{"formula": "NaLiSiH₆", "sg": "F-43m", "case": "-0.5% axial strain in the [111] direction", "xc": "GW (G₀W₀@PBE)", "theoretical band gap [eV]": 3.84}
{"formula": "Pb₂ZrSnO₆", "sg": "P4/mmm", "xc": "HSE06@PBE", "theoretical band gap [eV]": 3.54}
{"formula": "Sr₃AlAs₃", "sg": "Cmce", "xc": "HSE06@PBE", "theoretical band gap [eV]": 1.66}
{"formula": "zinc-blende AlSb", "xc": "PBE0", "theoretical band gap [eV]": 2.46, "lab value": "band gap 1.68 eV (27 K)"}
{"formula": "rutile MnF2", "sg": "P42/mnm", "xc": "SCAN", "remark": "not the ground state", "theoretical band gap [eV]": 1.44, "lab value": "band gap 9.0 eV (rutile)"}
{"formula": "3C-SiC", "sg": "F-43m", "case": "(001) in-plane biaxial strain of -3%, no out-of-plane cell relaxation", "xc": "GW (G₀W₀@PBE)", "theoretical band gap [eV]": 2.04, "lab value": "unstrained SiC (cubic, F-43m): band gap 2.39 eV (300 K)"}
{"formula": "CaFCl", "sg": "P4/nmm", "xc": "PBEsol0", "theoretical band gap [eV]": 7.80}
{"formula": "Ni₆In₂BiSb", "sg": "Pmm2", "case": "(100) in-plane biaxial strain of +1%, no out-of-plane cell relaxation", "xc": "DFT-PBEsol", "theoretical band gap [eV]": 0.00}
{"formula": "WMoS₂Se₂", "sg": "Pm", "xc": "HSE06@PBE", "theoretical band gap [eV]": 1.18, "lab value": "WMoS2Se2 (alloy, P63/mmc): optical gap 1.74 eV (nanostructure, UV-Vis absorbance)"}
{"formula": "Ge₂SSe", "sg": "Amm2", "xc": "DFT (LDA)", "theoretical band gap [eV]": 0.61, "lab value": "Ge2SSe (alloy, Pnma): band gap 1.38 eV (polarised absorption and photoreflectance)"}
{"formula": "Al₄MgZnO₈", "sg": "F-43m", "case": "(111) in-plane biaxial strain of -1%", "xc": "DFT (LDA)", "theoretical band gap [eV]": 4.25}
{"formula": "In₈SeSTe₆", "sg": "Cmm2", "xc": "HSE03", "theoretical band gap [eV]": 0.24}
{"formula": "GaAl₃N₄", "sg": "Pm", "case": "(001) in-plane biaxial strain of +2.25%, no out-of-plane cell relaxation", "xc": "PW91", "theoretical band gap [eV]": 3.29, "lab value": "Al0.75Ga0.25N (alloy, wurtzite, P63mc): band gap 5.25 eV (film, 300 K, deep-UV photoluminescence)"}
{"formula": "VReS₂Se₂", "case": "ultrathin sheet", "xc": "DFT (LDA)", "theoretical band gap [eV]": 1.14}
{"formula": "SrVN₂", "sg": "P2₁/c", "xc": "WC", "theoretical band gap [eV]": 0.26}
{"formula": "HfGe₂TiO₈", "sg": "Pmm2", "xc": "optB88-vdW", "theoretical band gap [eV]": 1.99}
{"formula": "NaYBi₆", "sg": "P4/mmm", "case": "at 3 GPa", "xc": "DFT-PBE", "theoretical band gap [eV]": 0.00}
{"formula": "InNbC₂", "sg": "P6₃mc", "case": "(0001) in-plane biaxial strain of -4.5%, no out-of-plane cell relaxation", "xc": "DFT-PBEsol", "theoretical band gap [eV]": 0.39}
{"formula": "HfSeTe", "case": "ultrathin sheet, biaxially strained in plane by +6%", "xc": "DFT-r2SCAN", "theoretical band gap [eV]": 1.02}
{"formula": "Hf5SiN8", "sg": "I-4", "xc": "DFT-PBE", "theoretical band gap [eV]": 1.80}
{"formula": "BiSbTe₃", "sg": "R3m", "case": "at 1.5 GPa", "xc": "PBE+D3(BJ)", "remark": "doubtful: the gap is so narrow that the bands may be crossed or inverted", "theoretical band gap [eV]": 0.05}
{"formula": "rhombohedral MoS₂", "xc": "GW (G₀W₀@PBE)", "theoretical band gap [eV]": 1.21}
{"formula": "ZrMoN₂", "sg": "P4/mmm", "xc": "DFT-HSE06", "theoretical band gap [eV]": 0.00}
{"formula": "V₄CN₃", "sg": "Pm-3m", "case": "-1.2% axial strain in the [001] direction", "xc": "DFT-PBEsol", "theoretical band gap [eV]": 0.00}
{"formula": "Bi₂OSe₂", "case": "ultrathin sheet, lattice fixed to that of Bi₂OS₂", "xc": "DFT-PBEsol", "theoretical band gap [eV]": 1.28}
{"formula": "InGa₃B₄O₁₂", "sg": "R32", "case": "(0001) in-plane biaxial strain of -0.8%", "xc": "HSE06@PBE", "theoretical band gap [eV]": 4.17}
{"formula": "TiSiC₂", "sg": "P6₃mc", "case": "(0001) in-plane biaxial strain of +1.5%", "xc": "DFT-HSE06", "theoretical band gap [eV]": 1.88}
{"formula": "La₃Sc₃Tl₂C₂", "sg": "P-4m2", "case": "(001) in-plane biaxial strain of +3%", "xc": "DFT-PBE", "theoretical band gap [eV]": 0.00}
{"formula": "SnSSe", "sg": "P21/m", "case": "+1.6% biaxial strain in the (100) plane", "xc": "GW (G₀W₀@PBE)", "theoretical band gap [eV]": 1.06, "lab value": "SnSSe (alloy, P-3m1): band gap 1.59 eV (nanostructure, diffuse reflectance)"}
{"formula": "NaAgCl₂", "sg": "R-3m", "xc": "PBE+D3(BJ)+SOC", "theoretical band gap [eV]": 2.43}
{"formula": "LiAu₃", "sg": "I4/mmm", "xc": "AM05", "theoretical band gap [eV]": 0.00}
{"formula": "thortveitite-type In₂Ge₂O₇", "sg": "C2/m", "case": "at 12 GPa", "xc": "HSE06@PBE", "theoretical band gap [eV]": 3.90, "lab value": "In2Ge2O7 (C2/m) at ambient pressure: band gap 4.43 eV"}